Computed values

| Crystal | Symmetry | System | Method | Remark | Result | experimental value |
|---|---|---|---|---|---|---|
| ordered W0.25Mo0.75S2 | Pmm2 | - | PBE+D3(BJ) | - | average volume per atom 17.3 Å^3/atom | - |
| ordered PtS0.5Se1.5 | C2/m | - | PW91 | doubtful: it includes the strain energy of another functional's geometry | total energy with respect to the Pm-ordered phase -2.533 meV/atom | - |
| RbNbS3 | Amm2 | - | SevenNet-l3i5 (machine-learned potential) | - | lowest zone-centre optic mode frequency (negative when imaginary) 60.11 cm^-1 | - |
| PdAuSb | P4/nmm | - | MACE-MPA-0 (machine-learned potential) | - | formation energy per atom -0.16 eV per atom | - |
| Sn | Pmmn | - | DFT (PBE) | - | average volume per atom 27.8 Å^3/atom | Sn (I41/amd): volume = 27.06 Å³/atom (298 K, diffraction) |
| GaAl2PAs2 | P3m1 | - | DFT (PBE) | - | a-axis length 4.000 angstrom; c 9.807 angstrom; mass per unit volume 3.721 g cm⁻³; average distance from each atom to its closest neighbor 2.433 angstrom; shortest bond length from As to its first coordination sphere 2.461 angstrom; first-shell As bond distance (max.) 2.484 angstrom | - |
| Fe2CoNiB4 | Pm | +2% biaxial strain in the (001) plane | DFT (PBE) | - | density of electronic states g(E) within roughly 0.2 eV on either side of the Fermi level 0.515 states/eV per atom; spin polarization around the Fermi energy -62.68 %; largest local magnetic moment (spin contribution) 0.721 μ_B; E(ε) − E(0) 7.581 meV/atom; direction-averaged in-plane stress σ_ip (positive for tension) 7.395 GPa | - |
| rock-salt YS | Fm-3m | - | DFT (PBE) | - | density of electronic states g(E) within roughly 0.2 eV on either side of the Fermi level 0.461 states/eV per atom; mean magnitude of the group velocity on the Fermi surface 8.638 10⁵ m/s; direction-averaged Drude plasma frequency 6.945 eV; (ρλ)_avg over directions 9.725 10⁻¹⁶ Ω m² | - |
| ordered Mg0.4Zn0.6O | Imm2 | -0.5% biaxial strain in the (001) plane | DFT (PBEsol) | - | average volume per atom 11.8 Å^3/atom | - |
| BaZrO2F2 | R3m | - | DFT (r2SCAN) | - | calculated band gap 4.58 eV | - |
| ε-titanium dihydride | I4/mmm | -0.8% biaxial strain in the (001) plane | DFT (PBEsol) | - | lowest zone-centre optic mode frequency (negative when imaginary) 1153 cm^-1 | - |
| Ru2PtNi | P3m1 | -1.5% biaxial strain in the (0001) plane | DFT (r2SCAN) | doubtful: the average over energy may be far from the value at the Fermi level itself, and can even change the other way | density of electronic states g(E) within roughly 0.2 eV on either side of the Fermi level 1.240 states/eV per atom | - |